Computed values

formula & space group & system & functional & computed energy band gap [eV] & experiment \\
\hline
MnBi2S4 & - & nanosheet & hybrid DFT (HSE06) & 1.8 & - \\
BeZn3S4 & P3m1 & +1% isotropic strain within the (11-20) plane & PBEsol+D3 & 2.4 & - \\
RuSi & P6_3/mmc & at 4.5 GPa & DFT (r2SCAN) & 0.0 & RuSi (P213) at ambient pressure: band gap = 0.31 eV (activated resistivity) \\
BaCaTi2O6 & P4mm & - & hybrid DFT (HSE06) & 3.2 & - \\